DFT results

BEEF-vdW run on orthorhombic Y4AgAl3 (Pmm2, #25) finished: volume per atom = 25 A^3/atom
DFT-r2SCAN run on tetragonal MnSb2O6 (manganese antimonate) (P4_2/mnm, #136) (remark: not the ground state) finished: volume per atom = 12 A^3/atom [experiment: MnSb2O6 (P321): volume = 11.75 Å³/atom (diffraction)]
r²SCAN+D3(BJ) run on COSe (R3m) finished: volume per atom = 23 A^3/atom
DFT-PBEsol run on tetragonal Fe6CoRh (P-4m2, #115) finished: volume per atom = 12 A^3/atom
DFT-PBEsol run on tetragonal Hf5MoRu4 (P4/mmm, #123) finished: volume per atom = 17 A^3/atom
DFT-PBEsol run on orthorhombic CrAl2 (Pnma, #62), ferromagnetically ordered finished: volume per atom = 14 A^3/atom
MACE-MPA-0 (machine-learned potential) run on tetragonal Ag4Zn3 (I4/mmm, #139) (remark: doubtful: it relaxed to a cell whose proportions differ from the given one's by over 8%) finished: volume per atom = 16 A^3/atom
PET-OMat-S (machine-learned potential) run on monoclinic Ti3SnO8 (P2, #3), +1.5% uniaxial deformation along [100] finished: volume per atom = 11 A^3/atom